Calculated properties

Within PET-MAD-S 1.6 (machine-learned potential), Zn-site Cd (Cd_Zn) in La6CoZn2 (P-62m) (1 of 6 replaced) is found to have a substitutional energy of -0.14 eV. A (100) slab of YCoGe2 (Cmcm) (6.1 Å thin film) was studied in r2SCAN+rVV10, where its density of electronic states g(E) within roughly 0.2 eV on either side of the Fermi level equals 0.687 states/eV per atom. Within PBEsol, N-site Cl (Cl_N) (site 8 of 8) in ordered TaW2.5Mo0.5N4 (P1) (1 of 16 replaced) is found to have a density of electronic states g(E) within roughly 0.4 eV on either side of the Fermi level of 0.439 states/eV per atom. LiZrCuAu3 (R3m) was studied in r2SCAN, where its E_f equals -0.27 eV/atom. Sr2HgPd4Sb3 (P-4m2) was studied in r2SCAN, where its density of electronic states g(E) within roughly 0.4 eV on either side of the Fermi level equals 0.430 states/eV per atom. Within r2SCAN+D3(BJ)-ATM, a (11-20) slab of MgLaSc2Pd4 (R-3m) (11.4 Å thin film) is found to have a density of electronic states g(E) within roughly 0.2 eV on either side of the Fermi level of 0.681 states/eV per atom. Within LDA, a 2D form of TaWSe4 (Pmma) (1 ML) is found to have a work function φ of 5.70 eV. In6TeS2Se3 (Cm) was studied in PET-OMAD-S+D3(BJ) (machine-learned potential), where its bulk modulus K equals 33 GPa. Within HSE06, a neutral Pt-site vacancy (V_Pt) (site 3 of 4) in Ta2Pt9Ag (P4/mmm) (calculated in a cell of 24 atoms) is found to have a density of electronic states g(E) within roughly 0.4 eV on either side of the Fermi level of 0.331 states/eV per atom. Within r2SCAN, AgGaTe2 (I-42d) is found to have a cell length a of 6.364 Å and a c of 12.13 Å. As measured, it has a = 6.288, c = 11.94 Å. Mn substituting for In in InSb (P3m1) (1 in 18) was studied in HSE06, where its calculated widest band gap in the vicinity of the Fermi level equals 0.213 eV, its net spin magnetic moment per cell equals 4 μB and its max. atomic spin moment ms equals 4.386 μB. In experiments on undoped InSb (zincblende, F-43m), the band gap is 0.17 eV (300 K). A (110) slab of TiPt2Cu (P4/mmm) (6.8 Å thin film) was studied in optB88-vdW, where its density of electronic states g(E) within roughly 0.2 eV on either side of the Fermi level equals 0.415 states/eV per atom. A (101) slab of cadmium telluride (CdTe) (P4_2/mnm) (11.9 Å thin film) was studied in HSE06, where its ionization potential (IP) equals 5.89 eV. As measured, CdTe (phase not stated) has an ionisation energy of 5.78 eV (photothreshold). A (100) slab of Y2ScAu (Imm2) (7.1 Å thin film) was studied in SCAN+rVV10 (remark: doubtful: it includes the strain energy of another functional's geometry), where its specific surface energy equals 1.39 J/m². Within SevenNet-0 (machine-learned potential), ordered Pd3Al0.5In0.5 (Fm-3m) is found to have a Hill-averaged shear modulus GH of 39.95 GPa, a Young's modulus (Voigt–Reuss–Hill average) of 110.6 GPa, an elastic tensor component C11 of 191.7 GPa, an elastic tensor component C12 of 143.8 GPa, an elastic tensor component C44 of 56.26 GPa and a polycrystalline Poisson's ratio ν (Hill average) of 0.385. Within MACE-MPA-0 (machine-learned potential), YScNi2Zn (Imm2) is found to have a Hill-averaged shear modulus GH of 32.70 GPa, a Young's modulus (Voigt–Reuss–Hill average) of 87.55 GPa, a polycrystalline Poisson's ratio ν (Hill average) of 0.339, an aggregate compressional wave velocity VP of 4.713 km s⁻¹, a polycrystalline transverse sound velocity of 2.327 km s⁻¹ and a Debye temperature ΘD from the average sound velocity of 300.1 K. A (100) slab of BaCrS2 (P4/nmm) (11.4 Å thin film) was studied in r2SCAN, where its net magnetization equals 1.00 μB per atom. Within HSE06, Ti substituting for Rh in B2 RhAl (Pm-3m) (1 in 16) is found to have a substitutional energy of 2.71 eV. A (110) slab of Pt4AuCu (P4/mmm) (5.9 Å thin film) was studied in AM05, where its density of electronic states g(E) within roughly 0.2 eV on either side of the Fermi level equals 1.224 states/eV per atom. Within r2SCAN+rVV10, the neutral N interstitial (N_i) in Ba2Mg6Ge3 (P31m) (calculated in a cell of 33 atoms) is found to have a density of electronic states g(E) within roughly 0.4 eV on either side of the Fermi level of 0.340 states/eV per atom. BaSnRhGe2 (Fmm2) was studied in HSE06, where its density of electronic states g(E) within roughly 0.4 eV on either side of the Fermi level equals 0.336 states/eV per atom. Y5AuTe4 (I4/m) was studied in HSE06, where its density of electronic states g(E) within roughly 0.2 eV on either side of the Fermi level equals 0.254 states/eV per atom. Within r2SCAN+D3(BJ), the (100) surface of PdIn2 (I4/mcm) (9.8 Å film) is found to have a work function φ of 4.01 eV. Within PBEsol, Mo substituting for V (site 3 of 3) in V3WAl2C2 (P3m1) (1 in 12) is found to have a density of electronic states g(E) within roughly 0.4 eV on either side of the Fermi level of 0.558 states/eV per atom. Within PBEsol, NiIn6Bi2 (P-62m) is found to have an atomic volume of 25.0 Å3/atom. AgZn2BO4 (I-42m) was studied in LDA, where its me* equals 0.28 m0. Within r2SCAN, a (100) slab of Fe5Rh (C2/m) (17.2 Å thin film) is found to have a net magnetization of 2.54 μB per atom. Within MVS, a neutral S vacancy in Hf4SeS (P-6m2) (24-atom cell) is found to have a density of electronic states g(E) within roughly 0.4 eV on either side of the Fermi level of 0.464 states/eV per atom. Cd substituting for Sn in Y6CoSn2 (P31m) (1 in 6) was studied in HSE06, where its density of electronic states g(E) within roughly 0.4 eV on either side of the Fermi level equals 0.820 states/eV per atom. Within PBEsol, a neutral Ti-site vacancy (V_Ti) (next to 12 Ti) in Ti4Zn (I4/mmm) (calculated in a cell of 25 atoms) is found to have a density of electronic states g(E) within roughly 0.4 eV on either side of the Fermi level of 1.240 states/eV per atom. A (100) slab of Fe2Pd8Ag (C2/m) (19.8 Å thin film) was studied in HSE06, where its net magnetization equals 0.86 μB per atom. A (11-20) slab of RaPbTeO6 (P312) (11.0 Å thin film) was studied in PBEsol (remark: doubtful: the cell isn't fully relaxed), where its specific surface energy equals 0.86 J/m².